Simulation summary

B2 RuZr was studied in GGA-PBEsol, where its mean atomic volume equals 16.9 Å^3/atom. Experiment gives it a volume of 17.16 Å³/atom (diffraction).
NiPtGe2 (Pmc2_1, #26) (+1.2% (001) biaxial strain) was studied in PET-MAD-S 1.6 (machine-learned potential), where its mean atomic volume equals 15.0 Å^3/atom.
MnFeNi2 (Pmmm) was studied in GGA-PBEsol, where its mean atomic volume equals 10.8 Å^3/atom.
Within GGA-PBE, CoFe (Pm-3m) is found to have a mean atomic volume of 11.6 Å^3/atom. In experiments on it, the volume is 11.66 Å³/atom (diffraction).
Fe3Ba2As4 (Ibam, #72) was studied in GGA-PBE, where its mean atomic volume equals 23.1 Å^3/atom.
Within PBE+D3(BJ), Td-WTe2 (-2% [010] uniaxial strain) is found to have a mean atomic volume of 24.6 Å^3/atom.
Within MACE-MPA-0 (machine-learned potential), Pb4PtRh (Cmme, #67) is found to have a mean atomic volume of 23.7 Å^3/atom.
CuZnS2 (P-4m2) was studied in DFT-LDA, where its mean atomic volume equals 17.5 Å^3/atom.
TiZrPb2O6 (Pmm2, #25) was studied in GGA-PBEsol, where its mean atomic volume equals 13.8 Å^3/atom.
Within rigid-ion Morse (force field), Mg2TiSiO6 (R3) (-0.8% biaxial strain in the (10-10) plane) is found to have a mean atomic volume of 9.8 Å^3/atom.
Within GGA-PBEsol, PdSe (Fm-3m, #225) is found to have a mean atomic volume of 17.5 Å^3/atom. When PdSe (P42/mbc) is measured, the volume is 19.50 Å³/atom (153 K, diffraction).
ZnMn2Te4 (Fd-3m) was studied in SevenNet-l3i5 (machine-learned potential), where its mean atomic volume equals 27.4 Å^3/atom.
BiSbTe3 (R3m, #160) was studied in r²SCAN+D3(BJ), where its mean atomic volume equals 33.7 Å^3/atom.
Within GGA-PBEsol, Y2O3 (P-42_1c, #114) (+2.4% (110) biaxial strain) is found to have a mean atomic volume of 18.1 Å^3/atom. Measurements on unstrained Y2O3 (Ia-3) find a volume of 14.87 Å³/atom (diffraction).
Within MACE-MPA-0+D3(BJ) (machine-learned potential), wurtzite LiCl is found to have a mean atomic volume of 20.2 Å^3/atom. In experiments on LiCl (Fm-3m), the volume is 17.00 Å³/atom (diffraction).
Within r²SCAN, TiSnPb2O6 (Pmm2, #25) is found to have a mean atomic volume of 13.2 Å^3/atom.